* Cd4Zn2S5Te (space group P3m1), at 2 GPa: PBE mean atomic volume 24.7 Å³/atom
* Ag2 As2 Ba1 (space group No. 139), at 20 GPa: CHGNet 0.3.0 (machine-learned potential) mean atomic volume 19.5 Å³/atom
* Cs1 La1 Se6 Ti2 (space group No. 187): PBEsol mean atomic volume 23.9 Å³/atom
* Au4 P3 Pb2 Sb1 (space group No. 8), +1% uniaxial strain along [100]: PBEsol mean atomic volume 22.8 Å³/atom
* rock-salt strontium sulfide (space group No. 225): revPBE mean atomic volume 28.6 Å³/atom; vs expt.: volume 27.14 Å³/atom (diffraction)
* Ni2 Pd1 Si3 (space group No. 99), +1% uniaxial strain along [100]: MACE-MPA-0 (machine-learned potential) mean atomic volume 12.4 Å³/atom
* 2H-tin disulfide, -1.2% uniaxial strain along [1-100]: PBE+D3(BJ) mean atomic volume 22.5 Å³/atom
* CsTlSn2Cl6 (space group P4/mmm): PBEsol mean atomic volume 32.8 Å³/atom
* N2 Sc1 Ti1 (space group No. 123), at 15 GPa: LDA mean atomic volume 9.4 Å³/atom
* CuAsH4 (space group Cmmm), at 4 GPa: optB86b-vdW mean atomic volume 8.5 Å³/atom
* 1T-SnSe2 (space group P-3m1): PBE+D3(BJ) mean atomic volume 25.6 Å³/atom; vs expt.: volume 25.74 Å³/atom (diffraction)
* Li1 Pd2 Y3 Zn2 (space group No. 166): SevenNet-0 (machine-learned potential) mean atomic volume 22.4 Å³/atom